Computed values

Task: estimate the SevenNet-0 (machine-learned potential) result for CoIr3Sb4Te4 (R3).
Answer: volume per atom 22 Å^3/atom

Q: What does MS-B86bl give for famatinite-type Cu₃AsSe₄?
A: The electronic DOS in a window of about ±0.2 eV centered on the Fermi energy is 0.261 states/eV per atom.

Task: estimate the HSE result for Hf2MoAg (P4/mmm).
Answer: volume per atom 19 Å^3/atom

Q: What does MS1 give for ZnRh₂NiC (No. 123)?
A: The electronic DOS in a window of about ±0.2 eV centered on the Fermi energy is 0.301 states/eV per atom.

Task: estimate the r²SCAN result for MoPdNi₂Ge₂ (No. 99).
Answer: lowest optical-branch frequency at the BZ center (negative for an imaginary mode) 97.09 1/cm

Q: What does RS-DDH give for scheelite-type CaMoO4 (I41/a) (+1% biaxial strain in the (001) plane)?
A: The calculated energy gap is 5.8 eV.
As measured, unstrained CaMoO4 (tetragonal scheelite, I41/a) has a band gap of 3.79 eV (powder, UV-vis diffuse reflectance).

Q: What does r2SCAN+rVV10 give for Cr₄Te₅Se₃ (No. 146)?
A: The volume per atom is 23 Å^3/atom.

Q: What does vdW-DF-cx give for ZrIrCoAl (No. 216) ((001) plane strained biaxially by +2.4%)?
A: The volume per atom is 15 Å^3/atom.

Task: estimate the PET-OMat-S (machine-learned potential) result for LaZnCd (No. 194).
Answer: volume per atom 26 Å^3/atom

Q: What does r²SCAN give for ZrAgAu₄ (No. 216)?
A: The volume per atom is 19 Å^3/atom.

Task: estimate the vdW-DF result for SrRuZn (No. 187) (remark: without LO-TO splitting).
Answer: top zone-centre optical mode 200 1/cm

Q: What does rVV10 give for bismuth sulfide iodide (No. 12) (remark: without LO-TO splitting)?
A: The top zone-centre optical mode is 262 1/cm.
Measurements on BiSI (Pnma) find a highest zone-centre phonon of 284 cm⁻¹ (film, Raman).